Calculated properties

Within r2SCAN+rVV10, tetragonal KCd4As3 (#123) is found to have a theoretical density of 5.73 g/cm3, an energy above the lowest-energy combination of other phases of 28 meV per atom and a cohesive energy Ec of 2.24 eV per atom.
Within GGA-PBEsol, Na6Si2O7 (R-3) is found to have a magnetic moment of 0.00 μB/atom.
orthorhombic Cs2NiO3 (#63) was studied in r2SCAN+U, where its E_f equals -1.10 eV per atom.
Within r2SCAN+rVV10, orthorhombic BiBeO2Cl (#20) is found to have a magnetic moment of 0.00 μB/atom.
tetragonal HfGeS (#139) was studied in r²SCAN, where its bulk modulus K equals 133 GPa.
cubic Mn4H7 (#215) was studied in r²SCAN, where its E_f equals -0.06 eV per atom.
monoclinic Cr3O4(OH)2 (#12) was studied in HSE, where its HSE06 band gap equals 0.00 eV.
Within r2SCAN+D4 with independent particles and HSE06's gap, where absorption reaches 1 per μm, orthorhombic ScTeI (#59) (gap: HSE06, wavelength: 589, thickness: 500) is found to have a photon energy at which the absorption coefficient reaches 1 μm⁻¹ of 1.90 eV.
orthorhombic KPSe2S (#71) was studied in r2SCAN+rVV10, where its magnetic moment equals 0.00 μB/atom.
CoO2 (I-42d) was studied in r²SCAN, where its theoretical density equals 2.67 g/cm3, its energy above the lowest-energy combination of other phases equals 247 meV per atom and its cohesive energy Ec equals 4.33 eV per atom.
tetragonal ordered Mg0.5Cd0.5Se (#122) was studied in r2SCANh, where its calculated direct band gap equals 2.67 eV, its theoretical density equals 4.47 g/cm3 and its energy above the lowest-energy combination of other phases equals 4 meV per atom.
Within HSE, tetragonal LiBePO4 (#82) is found to have an E_f of -2.59 eV per atom.
Within r²SCAN, hexagonal Eu2BeZnSi2 (#187) is found to have a shear modulus μ of 52.1 GPa and a modulus of elasticity of 122 GPa.
Within r2SCAN+rVV10, monoclinic LiHo(CN2)2 (#12) is found to have a mean atomic volume of 13.4 A^3/atom.
trigonal Li4CaMgO4 (#164) was studied in HSE, where its calculated direct band gap equals 6.08 eV.
CdCoTe2 (Pmc21) was studied in r2SCAN+rVV10, where its E_f equals -0.21 eV per atom.
Within r²SCAN, Co8Ni3Cu3 (P-6m2) (remark: the magnetic order is undecided) is found to have a highest magnetic moment on any atom of 1.93 Bohr magnetons, a magnetisation μ0M of 0.00 T, a magnitude of the spin polarisation P at the Fermi energy of 0.0 % and an energy of the lowest non-ferromagnetic order relative to the ferromagnetic state of -1 meV per magnetic atom.
Within r2SCAN+rVV10, Ca3Bi2 (R-3c) is found to have a mean atomic volume of 38.5 A^3/atom.
Within constrained RPA (on r2SCAN's bands without spin), monoclinic TiCl3 (#15) (bands: r2scan) is found to have a Hubbard parameter U of the frontier d bands in the constrained random-phase approximation of 3.3 eV, a Hund's exchange JH of the frontier d bands from constrained RPA of 0.38 eV, a correlation strength U/W of the frontier d bands from constrained RPA of 3.07 and a ratio (cost of electron transfer between two ions)/(orbital broadening by hopping) of 2.34.
rhombohedral Li3ZnInSi2 (#160) was studied in r2SCAN+rVV10, where its calculated band-gap energy equals 0.17 eV.
Within r²SCAN, tetragonal TcCl2F2 (#113) is found to have a transport spin polarization for the optimal current direction of 0.0 %, a largest altermagnetic band splitting of 0.00 eV, a mean altermagnetic spin-splitting energy ⟨ΔE⟩ of 0.000 eV and an altermagnetic (AM) stabilisation energy ΔE = min(E_non-AM) − min(EAM) of -2.4 meV per magnetic atom.
CsK3F4 (I-43m) was studied in the Bethe-Salpeter equation (on r2SCAN's bands), where its Eb^BSE (lowest singlet exciton) equals 1.559 eV, its energy separation from S1 to the first bright excitonic state equals 7 meV and its energy spacing from the lowest singlet exciton (S1) to the first nondark one equals 7 meV.
YTeBr (Pmmn) was studied in r2SCAN+D4 (remark: the crystal is unstable), where its ΔE for Br(s) release equals 2.15 eV per Br atom.
rhombohedral NaLi2AlF6 (#146) was studied in DD-r2SCANH, where its DD-r²SCANH direct–fundamental gap difference Eg,dir − Eg equals 0.03 eV.
Within r²SCAN, tetragonal CsMnAs (#129) is found to have a highest magnetic moment on any atom of 4.11 Bohr magnetons, a magnetisation μ0M of 0.00 T and an energy of the lowest non-ferromagnetic order relative to the ferromagnetic state of -322.1 meV per magnetic atom. Experimentally, CsMnAs (P4/nmm) has an ordered moment of 4.07 μB (powder, for Mn, 10 K, neutron diffraction).
Within r2SCAN+rVV10, Ag2Pb3Se4 (R-3m) is found to have a magnetic moment of 0.00 μB/atom.
Within r2SCAN+rVV10, monoclinic NaGaIrO5 (#15) is found to have a theoretical density of 6.33 g/cm3 and a cohesive energy Ec of 4.62 eV per atom.
monoclinic Lu4CuFe2O12 (#5) was studied in r2SCAN+U, where its magnetic moment equals 0.00 μB/atom.
Within r²SCAN, rhombohedral AlGe2TaO6 (#146) is found to have a magnetic moment of 0.00 μB/atom.
Within r²SCAN, orthorhombic NaY(CO3)2 (#26) is found to have an E_f of -2.27 eV per atom.
trigonal BaCaSiO4 (#143) was studied in HSE, where its calculated direct band gap equals 6.38 eV.
Within r²SCAN, monoclinic RbTl2Cr3Se6 (#12) is found to have a mean atomic volume of 24.0 A^3/atom.